LAK predicts that CsCl-type CsBr (Pm-3m) has a volume of 40.4 Å^3/atom.

r²SCAN+D4 predicts that hexagonal cadmium sulphide (remark: without LO-TO splitting) has a top zone-centre optical mode of 300 1/cm. Experimentally, CdS (F-43m) has a highest zone-centre phonon of 246 cm⁻¹ (film, 4.1 nm, 100 K, in situ resonant Raman).

r²SCANh gives cubic magnesia (Fm-3m, cubic) an a-axis length of 4.192 Å. Experimentally, it has a = 4.2 Å (periclase, fully sintered).

HSE gives huntite-type gadolinium iron borate an elastic modulus C33 of 216 GPa, an elastic modulus C44 of 51.1 GPa and an elastic modulus C66 of 76.1 GPa.

B3LYP predicts that orthorhombic potassium ferrite (Pbca, orthorhombic) has a m_spin(Fe) of 3.66 Bohr magnetons. When KFeO2 (Pbca) is measured, the ordered moment is 3.91 μB (for Fe).

r²SCAN+D4 gives D022 tantalum trialuminide an a-axis length of 3.826 Å and a c lattice constant of 8.483 Å. In the lab, it shows a = 3.842, c = 8.553 Å (D022).

PBE0 gives sulvanite Cu3NbS4 (P-43m) an a-axis length of 5.561 Å. Experimentally, it has a = 5.5 Å (294 K, diffraction).

SCAN gives tetragonal strontium dicarbide (I4/mmm, tetragonal) a formation energy of -0.09 eV/atom. As measured, it has a formation enthalpy of -75 kJ/mol, or -0.259 eV/atom (tetragonal, 298.15 K).

GGA-PBEsol predicts that orthorhombic titanium(III) oxychloride (Pmmn, orthorhombic) has a modulus of elasticity in shear (isotropic) of 19.0 GPa, an orientation-averaged Young's modulus of 44.7 GPa, a Poisson coefficient ν in the isotropic approximation of 0.179, an elastic modulus C11 of 135 GPa, an elastic modulus C12 of -2.4 GPa and an elastic modulus C13 of 2.3 GPa.

optB88-vdW predicts that calcium magnesium orthosilicate olivine has a bulk modulus of 107 GPa. In experiments on it, the bulk modulus is 113 GPa (olivine, single crystal, 300 K, isothermal, K' fixed at 4, natural sample with minor Fe, high-pressure X-ray diffraction).

AM05 predicts that half-Heusler ErPdBi has a formation energy of -0.94 eV/atom.

optB86b-vdW gives cubic perovskite BZO (remark: without LO-TO splitting) a top zone-centre optical mode of 502 1/cm. When it is measured, the highest zone-centre phonon is 516 cm⁻¹ (cubic perovskite, single crystal, infrared reflectivity with Kramers-Kronig analysis).

OFR2 predicts that HoIr (Pm-3m) (remark: 4f moments left out) has a net magnetization of 0.00 μB/atom.

r²SCAN+rVV10, corrected for spin-orbit coupling predicts that tetragonal thallium lead telluride Tl4PbTe3 (I4/mcm, tetragonal) has a formation energy of -0.33 eV/atom.

r²SCAN0 predicts that Y-211 (Y211) has an a-axis length of 12.117 Å, a unit cell dimension b of 5.637 Å and a c lattice constant of 7.111 Å. In experiments on BaY2CuO5 (Pnma), a = 12.188, b = 5.662, c = 7.132 Å (diffraction, on the paper's own axes).

DD-RSH-CAM with spin-orbit coupling predicts that fluorite thoria (on the r2SCAN structure) has a calculated band gap Eg of 7.26 eV. When it is measured, the band gap is 5.5 eV (approximate).

HSE06+D3 gives BiMg2VO6 (Pnma) a calculated band gap Eg of 4.65 eV.

RPBE gives trigonal cesium hexafluorohafnate (P-3m1, trigonal) an a-axis length of 6.713 Å and a c lattice constant of 5.485 Å. Experimentally, Cs2HfF6 (P-3m1) has a = 6.39, c = 5 Å (hexagonal, powder, X-ray diffraction card).

r²SCAN gives γ-copper iodide (F-43m, cubic) an optical dielectric constant of 5.70. In the lab, it shows an electronic permittivity of 5.5 (optical dielectric constant).

r²SCAN+D4 predicts that orthorhombic yttrium tritelluride (Cmcm, orthorhombic) has a volume of 30.2 Å^3/atom.

RPBE gives C15 HfV2 a formation energy of 0.04 eV/atom.

revPBE predicts that η-TiNi3 (P63/mmc) has a volume of 12.0 Å^3/atom. When it is measured, the volume is 11.67 Å³/atom (diffraction).

DD-r²SCANH with spin-orbit coupling gives tetragonal iron trigallide (P42/mnm, tetragonal) (on the r2SCAN structure) a calculated Eg^dir of 1.18 eV.

r²SCAN+rVV10 gives monoclinic osmium(VIII) oxide (C2/c, monoclinic) a formation energy of -1.02 eV/atom. Experiment gives it a formation enthalpy of -394.1 kJ/mol (yellow, 298 K).